Calculated properties

When KVSO6 (P212121) (+3.6% shear strain between [100] and [010]) is calculated with LDA, the hole effective mass (harmonic mean over directions) is 5.482 mₑ, the energy difference ΔE with respect to the unstrained lattice is 0.820 meV per atom and the tangential stress is 0.554 GPa.

We ran PBEsol on Sr2HfSnO6 (C2/m) (8 GPa) (remark: doubtful) and found that its hole effective mass (harmonic mean over directions) is 2.076 mₑ.

We ran r2SCAN on BaSr2Ti3O9 (P-3m1) (remark: doubtful) and found that its hole effective mass (harmonic mean over directions) is 1.167 mₑ.

We ran PBEsol on wurtzite ZnS (P63mc) (-3.6% uniaxial strain along [11-20], other dimensions held) and found that its hole effective mass (harmonic mean over directions) is 0.433 mₑ, its energy difference ΔE with respect to the unstrained lattice is 10.84 meV per atom and its tension-positive uniaxial stress is -4.871 GPa. In experiments on unstrained ZnS (P63mc), the hole mass is 1.4 m_e (along c, top).